Crystal	Symmetry	System	expt.	Functional	Result
GaTaO4 (gallium tantalate)	I41md	(110) surface, 11.6 Å slab	bulk GaTaO4 (P2/c): band gap 4.61 eV (powder, diffuse reflectance)	r2SCAN+D3(BJ)-ATM	calculated band gap 3.31 eV
intermetallic InNiSn	F-43m	neutral Sn-on-In antisite (Sn_In), 24-atom cell, chemical potentials of the pure elements	-	GGA-PBEsol	formation energy -0.07 eV
intermetallic W2IrRh3Al2	I4mm	-	-	r²SCAN	density of states within about 0.4 eV of the Fermi level 0.318 states/eV per atom; shear modulus (Hill average) 160.5 GPa; Young's modulus (Hill average) 402.4 GPa; energy of mixing from WRh2Al and WIr2Al in the P4/mmm structure -5.093 meV/atom; Poisson's ratio (Hill average) 0.253; longitudinal speed of sound in a polycrystal 5.951 km/s
scheelite-type barium molybdate	-	Mn substitutional on Mo (Mn_Mo), 1 of 4 replaced	-	HSE	substitution energy 5.12 eV